DFT results

1. Cs6RbKAu4P4 (Cm): DFT-PBEsol longitudinal sound speed in the polycrystalline material 2.222 km s⁻¹, transverse sound velocity v_t of the polycrystalline aggregate 1.090 km s⁻¹, Debye temperature Θ_D from the average sound velocity 114.4 K
2. Hf2ZrCrN4 (Pmmm): DFT-PBEsol longitudinal sound speed in the polycrystalline material 6.685 km s⁻¹, transverse sound velocity v_t of the polycrystalline aggregate 3.841 km s⁻¹, Debye temperature Θ_D from the average sound velocity 572.8 K
3. AuInMg (F-43m, #216): MACE-MPA-0 (machine-learned potential) longitudinal sound speed in the polycrystalline material 3.091 km s⁻¹, transverse sound velocity v_t of the polycrystalline aggregate 1.493 km s⁻¹, Debye temperature Θ_D from the average sound velocity 174.7 K
4. O4VZn2 (C2/m, #12): DFT-PBEsol longitudinal sound speed in the polycrystalline material 5.273 km s⁻¹, transverse sound velocity v_t of the polycrystalline aggregate 2.643 km s⁻¹, Debye temperature Θ_D from the average sound velocity 394.9 K
5. PbPt3SbZn (Amm2, #38): DFT-PBEsol longitudinal sound speed in the polycrystalline material 3.567 km s⁻¹, transverse sound velocity v_t of the polycrystalline aggregate 1.669 km s⁻¹, Debye temperature Θ_D from the average sound velocity 208.3 K
6. FeGe (Pm-3m, #221): DFT-PBEsol longitudinal sound speed in the polycrystalline material 5.665 km s⁻¹, transverse sound velocity v_t of the polycrystalline aggregate 2.559 km s⁻¹, Debye temperature Θ_D from the average sound velocity 378.0 K; vs experimental value: FeGe (cubic B20, P213): Debye temperature = 390 K (single crystal, calorimetric, low-temperature specific heat)
7. Ag3NaS2Se2Zr (Cmm2, #35): DFT-PBEsol longitudinal sound speed in the polycrystalline material 3.342 km s⁻¹, transverse sound velocity v_t of the polycrystalline aggregate 1.628 km s⁻¹, Debye temperature Θ_D from the average sound velocity 185.2 K
8. MnPd4Zn3 (Pmmm): DFT-PBEsol longitudinal sound speed in the polycrystalline material 4.931 km s⁻¹, transverse sound velocity v_t of the polycrystalline aggregate 2.462 km s⁻¹, Debye temperature Θ_D from the average sound velocity 342.3 K
9. GeNiTi half-Heusler: DFT-PBEsol longitudinal sound speed in the polycrystalline material 6.443 km s⁻¹, transverse sound velocity v_t of the polycrystalline aggregate 3.660 km s⁻¹, Debye temperature Θ_D from the average sound velocity 495.9 K
10. NiRuScZn (F-43m, #216): SevenNet-0 (machine-learned potential) longitudinal sound speed in the polycrystalline material 4.648 km s⁻¹, transverse sound velocity v_t of the polycrystalline aggregate 1.961 km s⁻¹, Debye temperature Θ_D from the average sound velocity 271.3 K
11. AlAs4Ga3In2Sb2 (P1, #1): DFT-PBEsol (remark: doubtful: it relaxed to a cell whose proportions differ from the given one's by over 8%) longitudinal sound speed in the polycrystalline material 4.348 km s⁻¹, transverse sound velocity v_t of the polycrystalline aggregate 2.450 km s⁻¹, Debye temperature Θ_D from the average sound velocity 272.9 K
12. As3Ga3In3P2Sb (P1, #1): MACE-MPA-0+D3(BJ) (machine-learned potential) longitudinal sound speed in the polycrystalline material 4.375 km s⁻¹, transverse sound velocity v_t of the polycrystalline aggregate 2.269 km s⁻¹, Debye temperature Θ_D from the average sound velocity 256.2 K
13. Al2NbO8Ta (P2, #3): DFT-PBEsol longitudinal sound speed in the polycrystalline material 7.448 km s⁻¹, transverse sound velocity v_t of the polycrystalline aggregate 3.972 km s⁻¹, Debye temperature Θ_D from the average sound velocity 612.4 K
14. Fe2MoMn (Immm): DFT-PBEsol longitudinal sound speed in the polycrystalline material 6.447 km s⁻¹, transverse sound velocity v_t of the polycrystalline aggregate 3.223 km s⁻¹, Debye temperature Θ_D from the average sound velocity 471.1 K
15. Co4Pd3 (Immm, #71): DFT-PBEsol longitudinal sound speed in the polycrystalline material 5.531 km s⁻¹, transverse sound velocity v_t of the polycrystalline aggregate 2.772 km s⁻¹, Debye temperature Θ_D from the average sound velocity 400.1 K
16. fcc La (Fm-3m): MACE-MPA-0 (machine-learned potential) longitudinal sound speed in the polycrystalline material 2.688 km s⁻¹, transverse sound velocity v_t of the polycrystalline aggregate 1.628 km s⁻¹, Debye temperature Θ_D from the average sound velocity 161.0 K; vs experimental value: Debye temperature = 139 K (β, A1); La (P63/mmc): transverse speed of sound = 1.51 km/s; La (hexagonal, P63/mmc): longitudinal speed of sound = 2770 m/s (293 K)